First-principles data

B8 iron(II) oxide by HSE03 => largest on-site spin moment 3.449 μ_B [experimental value: FeO (Fm-3m): ordered moment 4.03 μB (for Fe, for the composition Fe₀.₉₉O, at 8 K, by neutron diffraction, on a powder)]
Li2Mn3NiO8 (R-3m, rhombohedral), -0.5% isotropic strain within the (0001) plane by DFT-PBE (remark: not the ground state) => largest on-site spin moment 2.443 μ_B, E_strain 0.443 meV per atom, mean in-plane stress (negative in compression) -1.456 GPa [experimental value: unstrained LiNi0.5Mn1.5O4 (cation-ordered cubic spinel, P4332): ordered moment 2.8 μB (for Mn, 5 K, neutron powder diffraction)]